Computed values

PBE0@PBE predicts that the (11-20) facet of LaYO3 in #156 (7.6 Å thick film) has a theoretical minimum direct band gap of 5.287 eV. HSE03 gives the (11-20) facet of ordered AlP0.5As0.5 in #160 (7.9 Å thick film) a theoretical minimum direct band gap of 2.056 eV. As measured, bulk GaN (wurtzite, P63mc) has a band gap of 3.51 eV (2 K). HSE06@PBE predicts that the (10-10) facet of wurtzite GaN (11.0 Å thick film) has a theoretical minimum direct band gap of 2.824 eV. HSE06@PBE gives a sheet of Mg2ZnCl6 in C2/m (1 layer) a theoretical minimum direct band gap of 6.640 eV. PBE0@PBE predicts that the (010) surface of SiGe in Ama2 (22.2 Å film, hydrogen-capped) has a theoretical minimum direct band gap of 1.894 eV. HSE06@PBE predicts that In2GaP3 in Imm2 has a theoretical minimum direct band gap of 1.668 eV. In the lab, K2PdC2 (P-3m1) shows a smallest direct gap of 2.55 eV (powder, diffuse reflectance). HSE06@PBE gives K2PdC2 in P-3m1 a theoretical minimum direct band gap of 2.391 eV. As measured, bulk SnS2 (CdI2 type (C6), P-3m1) has a smallest direct gap of 2.88 eV (direct transition, optical absorption). r²SCAN+rVV10 gives a sheet of 4H-SnS2 in P63mc (3 layers) a theoretical minimum direct band gap of 1.868 eV.